Calculated properties

DFT (r2SCAN) predicts that Pb2ZrSnO6 (space group Pmm2) has a V/N of 14.2 Å^3/atom.

Experiment gives GaN (P63mc) a C44 of 105 GPa (wurtzite, single crystal, bulk), a Poisson's ratio of 0.255 (isotropic average of measured elastic constants), a Knoop hardness of 10.8 GPa (wurtzite, 300 K), a longitudinal speed of sound of 7.8 km/s (from the single-crystal elastic constants), a transverse speed of sound of 4.44 km/s (from the single-crystal elastic constants) and a Debye temperature of 600 K (wurtzite). GFN1-xTB (tight binding) gives wurtzite GaN (space group P63mc) a c44 of 42.42 GPa, an isotropic Poisson ratio (VRH) of 0.268, an empirically estimated Vickers hardness of 7.978 GPa, a v_L (polycrystal) of 5.579 km s⁻¹, a polycrystalline transverse sound velocity of 3.139 km s⁻¹ and a Debye temperature (elastic) of 442.6 K.

DFT (PBEsol) gives ZrTiCrN3 (space group P3m1) (on the lattice of ZrTiMoN3) a magnetic moment of 0.37 μ_B/atom.

MACE-MPA-0 (machine-learned potential) gives Hf3Ti3AuAl2 (space group Amm2) a V/N of 18.7 Å^3/atom.

PBE+U predicts that SrDyMn4O7 (space group C2) has a formation energy from the elements of -2.48 eV per atom.

DFT (PBEsol) gives WAsBr (space group P-6m2) (remark: doubtful: it includes the strain energy of another functional's geometry) a formation energy from the elements of 0.17 eV per atom.

DFT (LDA) gives BeAu2 (space group I4/mmm) a V/N of 13.8 Å^3/atom.

PET-MAD-S 1.6 (machine-learned potential) predicts that Ta3AlC2 (space group P63/mmc) (+2% uniaxial strain along [1-100], other dimensions held) has a total energy per atom referenced to zero strain of 4.164 meV per atom and a uniaxial stress (+ tensile, − compressive) of 5.155 GPa.

PET-OMat-S (machine-learned potential) gives GaCl2 (space group Pnna) (remark: without LO-TO splitting) a top zone-centre optical mode of 360 1/cm.

DFT (PBEsol) predicts that Ca2TiGeN4 (space group I-4) (-3% uniaxial strain along [100]) has a unit-cell parameter c of 7.903 Å, a D_calc of 3.871 g/cm^3, an average nearest-neighbor distance ⟨d_NN⟩ of 2.000 Å, a distance from germanium to the closest atom in its first coordination shell of 1.868 Å, a maximum first-shell Ge–neighbour separation r_max of 1.875 Å and an average transverse strain of 1.830 %.

In experiments on unstrained LaCN2Cl (P21/m), the volume is 15.92 Å³/atom (diffraction). PET-OMAD-S (machine-learned potential) predicts that LaCN2Cl (space group P21/m) (+3% biaxial strain in the (001) plane) has a V/N of 16.5 Å^3/atom.

When unstrained Li2WO4 (R-3) is measured, the optical gap is 3.5 eV (indirect-transition Tauc fit, Kubelka-Munk Tauc plot). optB88-vdW predicts that Li2WO4 (space group Fd-3m) (+2.4% biaxial strain in the (001) plane, other dimensions held) has a calculated energy band gap of 4.48 eV.